Computed values

| Compound | Symmetry | System | Method | Remark | Result | measured |
|---|---|---|---|---|---|---|
| LiBaHgF6 | P312 | - | HSE | - | sizes of the largest moments within atomic spheres (Hg) 0.34 μB; sizes of the largest moments within atomic spheres (F) 0.18 μB | - |
| P21/c Ag2SiS3 (10-1) on a Fd-3m Si (111) substrate | - | - | r²SCAN+rVV10 | - | work of separation 1.55 J/m²; interface dipole -0.03 eV | - |
| low quartz (silica) | - | N substituting for O adjacent to a vacancy on the O sublattice | HSE | N_O–v_O(0) is lower with its parts further apart | binding energy (positive if they attract) (between neutral defects) 0.09 eV | - |
| Pr2AuP2O | C2/m | 197Au Mössbauer effect | r²SCAN | - | quadrupole splitting (Au) 5.96 mm/s; field gradient Vzz (Au) 55.2 ×10²¹ V/m²; field gradient's asymmetry (Au) 0.33 | - |
| Sc12Co6Ru | Im-3 | - | r²SCAN | - | magnon bandwidth 353 meV | - |
| Na4Sc3PaSe8 | R-3m | - | r²SCAN | - | mean Bader basin volume (Na) 9.5 Å³; mean Bader basin volume (Sc) 11.3 Å³; mean Bader basin volume (Pa) 21.2 Å³; mean Bader basin volume (Se) 36.2 Å³ | - |
| P63/mmc Ti2GaC (10-10)/R3m GeTe (11-20) | - | - | r²SCAN+rVV10 with HSE06 band edges | this method failed a lab check: a barrier's change between two metals on one substrate | hole barrier -0.03 eV | - |
| Pd2PtCu5 | I4/mmm | - | r²SCAN | - | field gradient's asymmetry (Pd) 0.18; field gradient Vzz (Pt) 4.75 ×10²¹ V/m²; field gradient's asymmetry (Pt) 0.00 | - |
| zinc-blende GeSi | - | W at an interstitial site | HSE | - | zero phonon line (electron capture at charge +1) 0.73 eV; relaxation energy (electron capture at charge +1) 0.09 eV; mean phonon energy (electron capture at charge +1) 31 meV; emission peak if radiative (electron capture at charge +1) 0.64 eV; emission width at 300 K (electron capture at charge +1) 0.17 eV | - |
| BaSc3(BO3)4 | R32 | - | r²SCAN | - | band centre from the valence band top (filled shells, O 2p) -2.59 eV | - |
| TlGeS2 | Pnma | interstitial H | DD-RSH-CAM | - | transition level above valence band (+1/-1) 1.74 eV; transition level below conduction band (+1/-1) 0.57 eV | - |
| cubic pyrochlore Cd2Re2O7 | - | - | GGA-PBEsol | - | volume 12.2 Å³/atom | volume 12.13 Å³/atom (diffraction) |